Computed values

DFT (PBEsol) gives a (010)-oriented slab of HfO2 (thickness of about 8 Å, with substitution of the outermost Hf by Zr) an electron affinity of 1.51 eV. DFT-LDA gives HgZnTe2 (No. 160) a volume of 30.5 Å³ per atom. DFT (PBE) predicts that a neutral Si antisite on the Co site in CaF2-type CoSi2 (in the silicon-rich limit, using a cell of 24 atoms) has a defect formation energy of 0.84 eV. DFT (PBE) predicts that a (11-20)-oriented NiAs-type IrSn surface (4.0 Å thick) has a calculated band gap of 0.00 eV. DFT (PBE) predicts that the (010) surface of TiSi (Cmmm) (10.3 Å film) has a work function of 3.63 eV. DFT (PBE) gives a N-on-O substitution (site 3 of 4) in Ca3ZnCu2O6 (No. 10) (x_N = 16.7%) a lattice constant a of 5.623 Å, a lattice constant b of 3.504 Å, a lattice constant c of 8.157 Å, a mean distance from the doped site to its 2 nearest neighbours of 1.752 Å and a change in volume per atom of 9.569 %. DFT (PBEsol) predicts that a (110)-oriented TiRhCoAl surface (No. 99) (6.4 Å thick) has a density of states within about 0.2 eV of the Fermi level of 0.488 states/eV per atom. r2SCAN meta-GGA predicts that a (0001)-oriented Co3Ru surface (No. 194) (8.0 Å thick) has a density of states within about 0.2 eV of the Fermi level of 0.894 states/eV per atom, a spin polarisation near the Fermi level of 0.26 % and a largest spin moment on one atom of 1.849 μB. DFT (PBEsol) predicts that the (11-20) surface of FeCo5 (P-6m2) (6.1 Å film) has a work function of 4.52 eV. DFT (PBEsol) predicts that a Hf-on-Al substitution in Al2PBi (No. 166) (doped with 5.56% hafnium and biaxially strained by -1.2% in the (0001) plane) has a lattice constant a of 3.646 Å, a lattice constant c of 21.08 Å, a mean distance from the doped site to its 3 nearest neighbours of 2.558 Å and a change in volume per atom of -0.207 %. SevenNet-l3i5 (machine-learned potential) predicts that a (10-10)-oriented hexagonal close-packed Pd surface (18.8 Å thick) has a surface energy of 1.03 J/m². Experiment gives Pd (fcc, Fm-3m) a mean surface energy of 2.1 J/m². DFT (PBEsol) predicts that zinc-blende HgSe (F-43m) (remark: doubtful) has a shear modulus (Hill average) of 12.13 GPa, a Young's modulus (Hill average) of 33.74 GPa, an elastic constant C11 of 59.28 GPa, an elastic constant C12 of 47.94 GPa, an elastic constant C44 of 20.05 GPa and a Poisson's ratio (Hill average) of 0.391. Experiment gives it a shear modulus of 14.8 GPa (isotropic average of measured elastic constants), a C11 of 61 GPa (cubic), a C12 of 46.4 GPa (ultrasonic), a C44 of 23.07 GPa (0 K, 10 MHz ultrasonic pulse-echo) and a Poisson's ratio of 0.361 (isotropic average of measured elastic constants). HSE06 hybrid DFT gives Ge3Sb2Se3Te3 (No. 8) a calculated band gap of 0.65 eV. DFT (PBE) predicts that the neutral Si vacancy (next to 1 Ge and 3 Si) in GeSi7 (No. 215) (32 atoms per supercell) (remark: doubtful: the moment doesn't fit the electron count, so bands are partly filled on this k-mesh) has a net spin moment of the cell of 0.518 μB and a largest spin moment on one atom of 0.044 μB. DFT (PBE) gives Mn2FeSn (No. 40) an energy of formation of 0.09 eV per atom. LAK gives a (10-10)-oriented wurtzite GaN surface (No. 186) (11.0 Å thick) an electron affinity of 3.77 eV. Measurements on the (10-10) surface of GaN (P63mc) find an electron affinity of 4.06 eV ((10-10) face, scanning tunnelling spectroscopy in vacuum). DFT-LDA gives a (0001)-oriented hcp Mg surface (15.4 Å thick) (remark: doubtful: the k-mesh, or the interpolation on it, may be too coarse) a density of states within about 0.2 eV of the Fermi level of 0.467 states/eV per atom. DFT-LDA gives Si3C2Ge (No. 119) a density of states within about 0.2 eV of the Fermi level of 0.200 states/eV per atom. PET-OMAD-S (machine-learned potential) gives Cs3SrPb2Cl9 (No. 164) an energy of formation of -1.80 eV per atom. HSE06@PBE gives an ultrathin sheet of W2S3Se (No. 8) (2 ML) a calculated smallest direct gap of 1.878 eV. DFT-LDA gives the neutral O vacancy in AuInO2 (No. 166) (28 atoms per supercell) a density of states within about 0.4 eV of the Fermi level of 0.025 states/eV per atom. r2SCAN+rVV10 predicts that the neutral Pt vacancy in HfPtSe2Te2 (No. 156) (24-atom cell, chemical potentials of the pure elements) (remark: doubtful: it includes the strain energy of another functional's geometry) has a defect formation energy of 3.47 eV. RPBE predicts that an ultrathin sheet of HfTe2 (No. 164) (3 ML) has a work function of 4.65 eV. RPBE predicts that an ultrathin sheet of CoNiBr4 (No. 10) (2 ML) has a largest spin moment on one atom of 2.416 μB. DFT (PBE) gives a (0001)-oriented α-quartz GeO2 surface (5.8 Å thick) a calculated smallest direct gap of 1.907 eV. Measurements on bulk GeO2 (hexagonal, quartz type, P3121) find a band gap of 6.6 eV. DFT (PBEsol) gives an In-on-Si substitution (next to 1 Ge and 3 Si) in GeSi3 (No. 187) (substituted fraction x = 1/24) a lattice constant a of 3.888 Å, a lattice constant c of 12.89 Å, a mean distance from the doped site to its 4 nearest neighbours of 2.530 Å and a change in volume per atom of 1.609 %. rSCAN predicts that AsP (No. 36) (remark: doubtful: it includes the strain energy of another functional's geometry) has an energy of mixing from P and As in the Cmce structure of 44.85 meV/atom. DFT (PBEsol) gives W3Mo2 (C2/m) a lattice constant a of 12.95 Å, a lattice constant b of 4.452 Å, a lattice constant c of 2.719 Å, a density of 15.90 g/cm³, a mean distance to the nearest neighbour of 2.718 Å and a β of the conventional cell of 98.03 °. DFT (PBE) gives the (10-10) surface of wurtzite AlN (P63mc) (8.1 Å film) a calculated band gap of 2.52 eV. In experiments on bulk AlN (P63mc), the band gap is 6.19 eV (7 K). MACE-MPA-0 (machine-learned potential) gives Sc4AlInN6 (No. 65) a bulk modulus of 196 GPa. SevenNet-l3i5 (machine-learned potential) predicts that the neutral Cu interstitial in rhombohedral LaOF (24-atom cell, chemical potentials of the pure elements) has a defect formation energy of 4.10 eV. DFT (PBE) predicts that a (110)-oriented Sc2InAl2N5 surface (No. 12) (8.8 Å thick) has a mean distance to the nearest neighbour of 1.976 Å, a distance between the film's outermost nuclei of 8.220 Å and a shortest distance between two atoms of 1.871 Å.